Computed values

Li3HoSb2 [P-3m1]
functional: DFT-r2SCAN
¹²¹Sb quadrupole coupling constant: 0.24 mm/s

CuAu-type CuGaTe2(100) surface
functional: DFT-r2SCAN
γ_surf: 0.5 J m-2

Sc2PdGe [P2_1/m]
functional: DFT-r2SCAN
formation energy: -0.9 eV atom⁻¹

Hf3SiC [Cmcm]
functional: DFT-r2SCAN
transport spin polarisation Pt (negative for minority spin): 0.00 %
smallest unscreened plasma frequency for any polarisation direction: 3.21 eV
intraband plasma frequency maximised over crystal directions: 5.28 eV
resistivity–mean free path product: 14.7 10⁻¹⁶ Ω m²
ρ × λ (best axis): 8.8 10⁻¹⁶ Ω m²
resistivity × electron MFP, worst axis: 23.1 10⁻¹⁶ Ω m²

PON [I212121], element: N, hole: whole
functional: r²SCAN, with a whole hole
N K-edge E0 (first inflection, FCH): 401.1 eV
position of the first N K-edge XANES peak (full core hole): 401.6 eV
X-ray absorption cross section at the first maximum of the nitrogen K edge in the full-core-hole approximation: 1.849 Mb
energy of the strongest N K-edge peak (full core hole): 401.6 eV

Li2In2GeS6 [Cc]
functional: r²SCAN+rVV10
theoretical direct gap Eg^dir: 2.41 eV
measured: optical gap = 3.45 eV (at an unstated temperature)

Ga4GeSb2Te [I-42m]
functional: DFT-r2SCAN
lattice thermal conductivity along the a axis at room temperature from the Boltzmann transport equation with r2SCAN: 13.31 W/m-K
κ_lat,b (300 K, BTE, r2SCAN): 13.31 W/m-K
c-axis lattice thermal conductivity at room temperature from the Boltzmann transport equation with r2SCAN: 12.35 W/m-K
phonon mean free path at which the normalized cumulative κL reaches 0.5 (BTE with r2SCAN, T = 300 K): 126.3 nm
direction-averaged phonon thermal conductivity of the isotopically pure crystal at room temperature from the Boltzmann transport equation with r2SCAN: 13.29 W/m-K
r2SCAN BTE 4ph share of heat-carrying phonon scattering at room temperature: 10.6 %

NiAsO3 [P1]
functional: DFT-r2SCAN
phonon mean free path at which the normalized cumulative κL reaches 0.5 (BTE with r2SCAN, T = 300 K): 41.9 nm
r2SCAN BTE 4ph share of heat-carrying phonon scattering at room temperature: 5.0 %